First-principles data

Calculations on a slab model of the (110) surface of NiAl (ca. 12 Å thick) with DFT-PBEsol yield a lattice constant a of 2.862 Å, a lattice constant b of 4.047 Å, a mean distance to the nearest neighbour of 2.448 Å and a height between the outermost atoms of 10.29 Å.

Calculations on NaSnP (P6_3mc, No. 186) with DFT-r2SCAN yield a lattice constant a of 3.900 Å and a lattice constant c of 11.62 Å. As measured, NaSnP (P63mc) has a = 3.882, c = 11.68 Å (298 K, powder XRD).

Calculations on alpha-GeS with rev-vdW-DF2 yield a lattice constant a of 10.56 Å, a lattice constant b of 3.687 Å, a lattice constant c of 4.266 Å, a density of 4.187 g/cm³, a mean distance to the nearest neighbour of 2.460 Å and a mean spacing of the layers of 5.279 Å. As measured, it has a = 10.481, b = 3.646, c = 4.299 Å (diffraction, on the paper's own axes) and a density of 4.24 g/cm³ (orthorhombic, single crystal, calculated from X-ray cell).

Calculations on a sheet of SnReS4 with DFT-PBE yield a lattice constant a of 3.316 Å, a lattice constant b of 6.276 Å, a mean distance to the nearest neighbour of 2.435 Å, a height between the outermost atoms of 3.151 Å and a mean distance from Re to its 6 nearest neighbours of 2.403 Å.